Calculated properties

According to PET-OMat-S (machine-learned potential), Al3Nb3As8 (space group P-6) has an elastic constant C44 of 3.28 GPa.

According to PBEsol, Au3Ag3Sn2 (space group Pm) (shear strain of +1.5% between the [001] and [010] directions) (remark: doubtful) has a density of states within about 0.2 eV of the Fermi level of 0.312 states/eV per atom.

At the WC level, TiTaCN (space group P4/mmm) shows a lowest optical phonon at the zone centre (negative if imaginary) of 217.7 cm⁻¹.

At the PET-OMAD-S+D3(BJ) (machine-learned potential) level, ZrSSe (space group P3m1) (+2.4% uniaxial strain parallel to [11-20]) shows an energy relative to the unstrained cell of 4.025 meV/atom and a uniaxial stress, positive in tension of 2.500 GPa.

At the PET-OMat-S (machine-learned potential) level, B2 LuAu (space group Pm-3m) shows a volume of 21.9 Å³ per atom. As measured, it has a volume of 21.35 Å³/atom (diffraction).

According to vdW-DF-cx, InAl3N4 (space group P-6m2) has a calculated band gap of 2.05 eV.

At the GFN1-xTB (tight binding) level, a 2D slab of CuI (uniaxially strained in-plane by +3%, normal to a shortest lattice vector) shows an energy relative to the unstrained cell of 3.232 meV/atom and a uniaxial stress, positive in tension of 0.688 N/m.

According to PBEsol, MnRhAuSn (space group F-43m) (pressure: 15 GPa) has a volume of 15.0 Å³ per atom.

According to optB88-vdW, CdSn2GeO4 (space group Cm) (pressure: 1.5 GPa) has a volume of 16.3 Å³ per atom.

According to MACE-MPA-0 (machine-learned potential), MgZnO2 (space group P3m1) (+1% biaxial strain in the (0001) plane) has an energy relative to the unstrained cell of 1.595 meV/atom and a mean in-plane stress, positive in tension of 2.010 GPa.

According to MACE-MPA-0 (machine-learned potential), BaCaNb2O6 (space group Fm-3m) has a bulk modulus of 170 GPa.

At the PBEsol level, Be2YNbSi2 (space group P-3m1) shows a density of states within about 0.2 eV of the Fermi level of 0.205 states/eV per atom.

At the PBEsol level, MnFePdNi5 (space group P4/mmm) ((001) in-plane biaxial strain of -2.25%) shows a calculated band gap of 0.00 eV.

According to r²SCAN+D3(BJ), PbF4 (space group I4/mmm) has a volume of 13.9 Å³ per atom. When it is measured, the volume is 14.48 Å³/atom (diffraction).

At the PET-OMat-S (machine-learned potential) level, HfTi2Si2 (space group I4/mmm) (ε_biax = +2.4% in the (110) plane, all other strains zero) shows an energy relative to the unstrained cell of 18.92 meV/atom and a mean in-plane stress, positive in tension of 7.129 GPa.

At the MACE-MPA-0 (machine-learned potential) level, rutile SnO2 (space group P42/mnm) (remark: without LO-TO splitting) shows a top optical phonon of 706 cm⁻¹. Experimentally, it has a highest zone-centre phonon of 782 cm⁻¹ (rutile, single crystal, B2g, Raman active).